cubic perovskite caesium tin bromide was studied in PBEsol, harmonic, where its lowest zone-centre optic phonon wavenumber calculated with PBEsol (negative when imaginary) equals 12 cm⁻¹, its highest zone-centre vibrational frequency in PBEsol neglecting LO–TO splitting equals 73 cm⁻¹, its min ωph(q) over cell-doubling q (PBEsol, < 0 if imaginary) equals -23 cm⁻¹, its PBEsol minimum phonon frequency ω_min (negative if imaginary, otherwise set to 0) equals -23 cm⁻¹, its maximum lattice vibrational frequency at the PBEsol level equals 174 cm⁻¹ and its wavenumber of the octahedral tilting phonon from DFT-PBEsol (imaginary modes listed as negative) equals -23 cm⁻¹. HgF (space group I4/mmm) was studied in r2SCAN+rVV10, where its shear modulus equals 17 GPa and its Young's modulus equals 47 GPa. Within G0W0@HSE06, rhombohedral CsH3 (space group No. 160) (start: HSE06) is found to have a lowest direct HSE06+G0W0 bandgap of 5.87 eV and a difference between the lowest direct and fundamental band gaps (E_dir − Eg) from G₀W₀ on top of HSE06 of 0.01 eV. Within r2SCAN+U, monoclinic K2Co5O9 (space group No. 12) is found to have a mass density of 4.44 g/cm3. Within r²SCAN, Ti2Fe3Ni (space group P63/mmc) is found to have a formation energy from the elements of -0.21 eV per atom. RhPdCd2 (space group Fm-3m) was studied in r²SCAN, where its bulk modulus K equals 142 GPa. tetragonal Ti4GaAs (space group No. 97) was studied in r²SCAN, where its mass density equals 5.77 g/cm3, its energy relative to competing phases equals 57 meV/atom, its atomization energy per atom equals 4.72 eV per atom and its DOS(EF) equals 0.44 per eV per atom. Within r²SCAN, monoclinic ZrPt (space group No. 8) (NM calculation) is found to have an atomic volume of 19.1 Å³/atom. In experiments on ZrPt (Pm-3m), the volume is 18.13 Å³/atom (diffraction). trigonal Ta4C2N (space group No. 164) (NM calculation) was studied in r²SCAN, where its formation energy from the elements equals -0.81 eV per atom. monoclinic Cs2Zr5Xe3S10 (space group No. 12) was studied in r²SCAN, where its formation energy from the elements equals -1.54 eV per atom. orthorhombic KMgAlF6 (space group No. 74) was studied in PBE, where its calculated smallest direct band-gap energy Eg,dir equals 6.55 eV. Within r2SCAN+U, monoclinic DyNiO3 (space group No. 14) is found to have an atomic volume of 10.6 Å³/atom.